Computed values

1. In5PAs2Sb2 (space group Imm2): GGA-PBEsol cell volume per atom 30.0 Å³/atom
2. Li2SnF6 (space group P321): SevenNet-l3i5+D3(BJ) (machine-learned potential) cell volume per atom 11.6 Å³/atom
3. indium aluminum antimonide InAl₃Sb₄ (space group R3m): HSE cell volume per atom 30.7 Å³/atom
4. SrRa₂Po₃ (space group P3̄m1): r²SCAN cell volume per atom 47.1 Å³/atom
5. Pb₃S₂Br₂ (space group C2/m): GGA-PBEsol cell volume per atom 31.7 Å³/atom
6. cadmium mercury telluride CdHgTe₂ (space group P3m1): GGA-PBEsol cell volume per atom 34.4 Å³/atom
7. cubic MoBaO₃: GGA-PBEsol cell volume per atom 12.9 Å³/atom
8. SnCdAg₂TeS₂Se (space group Cm): HSE cell volume per atom 27.7 Å³/atom
9. V-Mo compound V₆Mo (space group C2/m): r²SCAN+SOC cell volume per atom 13.6 Å³/atom
10. beta-Sn₃N₄: MS2 cell volume per atom 16.6 Å³/atom
11. PuOCl (space group P4/nmm): r²SCAN cell volume per atom 18.1 Å³/atom; vs experiment: volume = 18.22 Å³/atom (diffraction)
12. Ni-Pt-Ag compound Ni₂PtAg₅ (space group Cmmm): GGA-PBEsol cell volume per atom 14.8 Å³/atom